DFT results

cubic AlAg3 (space group No. 221) by MACE-MPA-0 (machine-learned potential) → volume 17.2 Å³ per atom
Al (space group Fm-3m), (111) surface, 9.3 Å film by DFT (r2SCAN) → surface energy 0.97 J/m² [experimental value: Al (Fm-3m): mean surface energy 0.98 J/m² (crystal-vapor)]
trigonal TiPI (space group No. 156), freestanding sheet, 2-layer stack by PBE+D3(BJ) → mean distance to the nearest neighbour 2.563 Å, height between the outermost atoms 9.157 Å, mean spacing of the layers 6.054 Å
rhombohedral Al5PAs3Sb (space group No. 160), (11-20) slab, 8.1 Å slab by DFT-PBEsol → theoretical band gap 0.85 eV
rhombohedral BiSbSeTe2 (space group No. 160), freestanding sheet, 1L by HSE06@PBE (remark: doubtful) → electron affinity 3.98 eV
Mo2Co (space group I4/mcm), (101) surface, 9.2 Å film by PET-OMat-S (machine-learned potential) → surface energy 2.87 J/m²
monoclinic CoPt (space group No. 10), (001) slab, 12.9 Å slab by DFT-PBEsol → work function 5.42 eV
trigonal Ga2AlN3 (space group No. 156), Sn_{Al} center (site 2 of 2), dopant: Sn, 25% by hybrid DFT (HSE06) → theoretical widest gap near the Fermi level 0.977 eV, theoretical gap between filled and empty levels 0.000 eV [experimental value: Ga2AlN3 (alloy, P63mc): band gap 4.09 eV (film, photoluminescence peak)]
rhombohedral Mg4TeSe3 (space group No. 160) by PET-OMAD-S (machine-learned potential) → volume 27.8 Å³ per atom
tetragonal TiVO4 (space group No. 113), (100) slab, 4.6 Å slab by SevenNet-0 (machine-learned potential) → surface energy 0.55 J/m²
Zr2N2S (space group P63/mmc), neutral Zr interstitial, 40-atom cell by DFT (LDA) → largest spin moment on one atom 0.000 μB
orthorhombic Al4P3Sb (space group No. 25) by DFT-PBE → density 2.926 g/cm³, mean distance to the nearest neighbour 2.424 Å, lattice constant a 4.015 Å, lattice constant b 8.050 Å, lattice constant c 5.664 Å, mean distance from P to its 4 nearest neighbours 2.409 Å
rhombohedral SnGeSeTe (space group No. 160), V_{Sn}^× center, 28-atom supercell, referenced to the pure elements by revTPSS (remark: doubtful: it includes the strain energy of another functional's geometry) → defect formation energy 0.93 eV
monoclinic AlIn3P2AsSb (space group No. 8) by DFT-PBEsol → mean distance from In to its 4 nearest neighbours 2.633 Å, mean distance from Al to its 4 nearest neighbours 2.493 Å
Ba2YTaO6 (space group Fm-3m), W substituting for Ta, 1 in 4 by DFT-PBE → lattice constant a 8.514 Å, mean distance from the doped site to its 6 nearest neighbours 1.985 Å, change in volume per atom -0.457 %
monoclinic MgZnO2 (space group No. 8), V_{Zn}^× center, (11-20) biaxial strain ε = +3%, 32-atom cell, relative to the pure elements by DFT (LDA) (remark: doubtful: it includes the strain energy of another functional's geometry) → defect formation energy 6.29 eV